Simulation summary

rhombohedral BeZnS2 [R3m] | HSE06@PBE | theoretical Eg^dir: 4.548 eV
In2BPAs2 [I-4m2] | HSE | theoretical Eg^dir: 0.692 eV
fluorite cadmium difluoride [Fm-3m], ε_biax = +2.25% in the (001) plane, all other strains zero | HSE | theoretical Eg^dir: 5.638 eV [experiment: unstrained CdF2 (Fm-3m): smallest direct gap 8.4 eV]
tetragonal ordered Mg0.5Hg0.5S [P-4m2], at the lattice parameters of CdHgS2 | revPBE+D3(BJ) | theoretical Eg^dir: 1.203 eV
orthorhombic TiGeO4 [Cmmm], at the lattice parameters of SnGeO4 | HSE | theoretical Eg^dir: 2.532 eV
trigonal calcium magnesium nitride [P-3m1] | GGA-PBE | theoretical Eg^dir: 2.155 eV [experiment: band gap 3.2 eV (trigonal P-3m1, powder, 300 K, diffuse reflectance)]
zinc-blende BP [F-43m], at 8 GPa | HSE | theoretical Eg^dir: 4.463 eV [experiment: BP (F-43m): smallest direct gap 4.25 eV (film, photo- and electroreflectance)]
tetragonal InSc2N3 [I-4m2] | AM05 | theoretical Eg^dir: 1.966 eV
GaInBP3 [P3m1] | HSE06@PBE | theoretical Eg^dir: 0.895 eV
alpha-germanium(II) telluride [R3m], under biaxial strain of +2% in the (11-20) plane | PBE0@PBE | theoretical Eg^dir: 1.381 eV
orthorhombic iron diarsenide [Pnnm], -3% [100] uniaxial strain | GGA-PBEsol | theoretical Eg^dir: 0.458 eV
cubic calcium dichloride [Fm-3m] | GW (G0W0 from PBE) | theoretical Eg^dir: 7.672 eV [experiment: CaCl2 (Pnnm): band gap 10.5 eV (single crystal, XPS and quantum yield)]
rock-salt strontium monoxide, under biaxial strain of -1% in the (111) plane | GW (G0W0 from PBE) | theoretical Eg^dir: 4.980 eV [experiment: unstrained SrO (NaCl structure, Fm-3m): smallest direct gap 5.79 eV (2 K, at X)]
cubic Ag2O [Pn-3m], at 6 GPa | GGA-PBE (remark: doubtful: the gap is so narrow that the bands may be crossed or inverted) | theoretical Eg^dir: 0.104 eV [experiment: Ag2O (Pn-3m) at ambient pressure: band gap 1.35 eV (approximate)]
rock-salt RbF [Fm-3m] | HSE06@PBE | theoretical Eg^dir: 7.968 eV [experiment: band gap 10.4 eV]
cubic carbon [Fd-3m], at a pressure of 9 GPa | GW (G0W0 from PBE) | theoretical Eg^dir: 7.503 eV [experiment: C (Fd-3m): smallest direct gap 7.06 eV (extrapolated to 0 K, by spectroscopic ellipsometry, on type IIa diamond, or 7.14 eV by another analysis of the spectra)]